Formula  Symmetry  Case  Functional  Electron affinity [eV]  experiment
(11-20)-oriented hexagonal CdS surface  -  6.2 Å film  PBEsol  4.07  CdS (P63mc): electron affinity 4.8 eV (single crystal, photoemission)
HfO2  Pca21  (100) surface, 5.3 Å film  HSE06@PBE  2.60  HfO2 (phase not stated): electron affinity 2.7 eV
(110)-oriented orthorhombic AlAsInSb surface  P222_1, No. 17  8.8 Å film  PBE  3.84  -
ordered Sn0.5Ge0.5Se  -  2D slab  PBEsol  3.41  -
CrI3  -  sheet  WC  4.34  -
galena (PbS)  Fm-3m, No. 225  (001) surface, 11.9 Å film  r2SCAN  2.88  PbS (Fm-3m): electron affinity 4.6 eV (300 K)
orthorhombic GeS  Pnma, No. 62  2D slab, 2 layers  LDA  3.76  GeS (Pnma): electron affinity 4.11 eV (photoemission ionisation energy minus band gap)
(010)-oriented monoclinic Ge3SSeTe surface  Cm, No. 8  7.9 Å film  HSE06@PBE  3.83  -
(11-20)-oriented hexagonal ClMg2P surface  P-6m2, No. 187  11.2 Å film  PBE  3.34  -
(0001)-oriented beta-N4Sn3 surface  -  3.4 Å film  r2SCAN  4.75  -
(110)-oriented cubic HfO4Si surface  F-43m, No. 216  8.8 Å film  PBE  5.20  -
PtSe2  -  In substituting for Pt in a sheet, 8.33% In  HSE06  5.93  -